Computed values

According to PBE+D3(BJ), TaWS2Se2 (space group P3m1) (-3% biaxial strain parallel to (0001)) has a lattice constant a of 3.191 Å, a length of lattice vector c of 12.46 Å, a mass density of 8.868 g cm⁻³, an average nearest-neighbor distance of 2.461 Å, a shortest S–neighbor distance in the first coordination shell of 2.406 Å and a distance from sulfur to the furthest atom in its first coordination sphere of 2.432 Å.
According to DFT (PBE), cubic perovskite calcium stannate (space group Pm-3m) has a m_e* of 0.20 mₑ.
According to DFT (PBE), Hg2BiBr (space group P3m1) has an electronic density of states near the Fermi level (within about 0.2 eV) of 0.399 states/eV per atom and a mean magnitude of the group velocity on the Fermi surface of 6.108 10⁵ m/s.
At the DFT (PBEsol) level, tridymite-type aluminum phosphate (space group P6_3mc) shows a volume of 17.7 Å^3/atom. In experiments on AlPO4 (P3121), the volume is 12.89 Å³/atom (diffraction).
At the MACE-MPA-0 (machine-learned potential) level, Zn2TiSnO6 (space group R3) shows a volume of 11.4 Å^3/atom.
At the revPBE level, Zn2SbI (space group P-6m2) (keeping the Zn2AsI lattice) shows a density of states at the Fermi level of 0.321 states/eV per atom and a mean magnitude of the group velocity on the Fermi surface of 7.042 10⁵ m/s.
At the DFT (PBE) level, TiCo (space group P4/mmm) (at p = 9 GPa) shows an electronic density of states near the Fermi level (within about 0.4 eV) of 1.010 states/eV per atom, an electron spin polarization in an energy window around E_F of 18.01 % and a largest local magnetic moment (spin contribution) of 0.715 Bohr magnetons.
At the rigid-ion Morse (force field) level, cubic perovskite magnesium titanate shows a bulk modulus K of 172 GPa. Experiment gives MgTiO3 (R-3) a bulk modulus of 161 GPa (single crystal, high-pressure single-crystal X-ray diffraction).
At the SevenNet-0+D3(BJ) (machine-learned potential) level, In2GaAlN4 (space group R3m) shows a volume of 13.3 Å^3/atom.
According to HSE03, WVS3Se (space group P3m1) (+1.6% biaxial strain parallel to (0001)) has a largest local magnetic moment (spin contribution) of 1.037 Bohr magnetons.
According to rigid-ion Morse (force field), Mg6ZnO7 (space group R-3m) (+2% uniaxial deformation along [11-20]) has an energy relative to the unstrained structure of 2.920 meV/atom and a uniaxial stress σ (positive in tension) of 4.876 GPa.
According to DFT (PBEsol), ordered Ge2.5Sn0.5N4 (space group I-4) has a G_H of 84.13 GPa, a Young's modulus E in the Hill approximation of 216.4 GPa, a second-order elastic constant C11 of 236.4 GPa, a second-order elastic constant C12 of 141.6 GPa and a second-order elastic constant C13 of 137.9 GPa.
At the SevenNet-l3i5 (machine-learned potential) level, PbSi2C2Sn (space group P3m1) shows a lowest optical phonon frequency at Γ (imaginary shown as negative) of 25.18 cm⁻¹.
According to AM05, Cs2LiGaCl6 (space group Fm-3m) has a m_e* of 0.49 mₑ.
At the DFT (PBEsol) level, HfZr2GeO8 (space group P2/m) shows a volume of 10.5 Å^3/atom.
According to DFT-LDA, Si5C4Sn (space group R3m) has an electronic density of states near the Fermi level (within about 0.2 eV) of 0.229 states/eV per atom.
At the optB88-vdW level, Hf3C2 (space group P6_3/mmc) shows an electronic density of states near the Fermi level (within about 0.2 eV) of 0.271 states/eV per atom.
According to vdW-DF-C09, ZrSi5N8 (space group Pm) (keeping the GeSi5N8 lattice) has a calculated VBM–CBM gap of 2.87 eV.
According to SCAN, KSr2AsBr2 (space group P-6m2) has a formation energy from the elements of -1.83 eV atom⁻¹.
According to DFT (PBEsol), RbPbIClBr (space group Pmmm) has a mass density of 4.289 g cm⁻³, an average nearest-neighbor distance of 3.146 Å, a lattice constant a of 5.583 Å, a lattice parameter b of 5.883 Å, a length of lattice vector c of 6.304 Å and an average distance from the Rb site to its 12 nearest neighbors of 4.193 Å.
At the r2SCAN meta-GGA level, RhCo2 (space group P-3m1) shows an electronic density of states near the Fermi level (within about 0.2 eV) of 1.046 states/eV per atom, a mean magnitude of the group velocity on the Fermi surface of 3.656 10⁵ m/s, an electron spin polarization in an energy window around E_F of -69.22 % and a largest local magnetic moment (spin contribution) of 2.017 Bohr magnetons.
According to DFT (PBEsol), Ba2AlTaO6 (barium aluminum tantalate) (space group P4/mmm) has a second-order elastic constant C33 of 245.8 GPa, a second-order elastic constant C44 of 124.3 GPa, a ν_H of 0.228, a polycrystalline longitudinal elastic wave velocity v_l of 6.548 km s⁻¹, a v_t (polycrystal) of 3.887 km s⁻¹ and an elastic Debye temperature θ_D of 549.4 K.
At the DFT (PBE) level, Cu3TeS3Cl (space group R3m) (-1.6% biaxial strain parallel to (10-10)) shows a lowest optical phonon frequency at Γ (imaginary shown as negative) of 53.27 cm⁻¹.
At the RPBE+SOC level, CaCNAs (space group R3m) shows a volume of 23.7 Å^3/atom.